Simulation summary

Formula; Symmetry; Case; measured; Functional; Remark; Volume [Å³ per atom]
rhombohedral Ga3N2As; R3; pressurized to 4.5 GPa; -; DFT-r2SCAN; -; 14.2
TiSn3S6Te2; P3m1; -; -; rev-vdW-DF2; -; 24.1
rhombohedral SiGe3; R3m; -; -; PET-OMAD-S (machine-learned potential); -; 22.0
hexagonal nickel diselenide; P6_3/mmc; -; NiSe2 (Pa-3): volume = 17.67 Å³/atom (diffraction); rVV10; -; 19.9
hexagonal K2NaP; P6_3/mmc; -; -; B1WC; -; 29.8
orthorhombic Cs2ZnS2; Ibam; -; -; PET-OMAD-S (machine-learned potential); -; 30.9
monoclinic C14H10Br2; P2_1/c; pressurized to 0.5 GPa; C14H10Br2 (P21/c) at ambient pressure: volume = 11.83 Å³/atom (293 K, diffraction); MACE-MPA-0+D3(BJ) (machine-learned potential); doubtful: it relaxed to a cell whose proportions differ from the given one's by over 8%; 11.3
chalcopyrite copper gallium telluride; I-42d; -; -; PET-OMAD-S+D3(BJ) (machine-learned potential); -; 25.9